Calculations on TaAl in P4/mmm with revPBE (remark: without LO-TO splitting) yield a top zone-centre optical mode of 295 cm-1.
Calculations on WP (tungsten monophosphide) in P6̄m2 ((0001) biaxial strain, ε∥ = +3%, ε⊥ = 0) with DFT (PBE) (remark: without LO-TO splitting) yield a top zone-centre optical mode of 368 cm-1.
Calculations on CdHgZnSe₃ in P3m1 with MACE-MPA-0 (machine-learned potential) (remark: without LO-TO splitting) yield a top zone-centre optical mode of 199 cm-1.
Calculations on Li₂CoCuO₄ in I4̄m2 with PET-OMat-S (machine-learned potential) (remark: without LO-TO splitting) yield a top zone-centre optical mode of 540 cm-1.
With PET-MAD-S 1.6 (machine-learned potential), we obtain for InGa2Sb3 in Imm2 (remark: without LO-TO splitting) a top zone-centre optical mode of 213 cm-1.
With DFT (LDA), we obtain for MgZnF₄ in Cmmm (+0.8% [010] uniaxial strain) (remark: without LO-TO splitting) a top zone-centre optical mode of 531 cm-1.
Calculations on Nb₂MoReS₈ in Pmm2 with GFN1-xTB (tight binding) (remark: without LO-TO splitting) yield a top zone-centre optical mode of 394 cm-1.
Calculations on B1 scandium(III) nitride with DFT (PBEsol) (remark: without LO-TO splitting) yield a top zone-centre optical mode of 308 cm-1. Experiment gives ScN (Fm-3m) a highest zone-centre phonon of 340.7 cm⁻¹ (film, spectroscopic ellipsometry).
With MACE-MPA-0 (machine-learned potential), we obtain for MnFe2Pd9 in P4/mmm (remark: without LO-TO splitting) a top zone-centre optical mode of 202 cm-1.
Calculations on orthorhombic tridymite (SiO2) in C2221 (+1.5% biaxial strain in the (001) plane, other dimensions held) with DFT (PBEsol) (remark: without LO-TO splitting) yield a top zone-centre optical mode of 1239 cm-1. Measurements on unstrained SiO2 (rutile (stishovite), P42/mnm) find a highest zone-centre phonon of 967 cm⁻¹ (Raman scattering).
With DFT (PBEsol), we obtain for SnGeO₄ in I4₁md (remark: without LO-TO splitting) a top zone-centre optical mode of 798 cm-1.
With PET-MAD-S 1.6 (machine-learned potential), we obtain for PbSi₅C₆ in P3m1 (remark: without LO-TO splitting) a top zone-centre optical mode of 899 cm-1.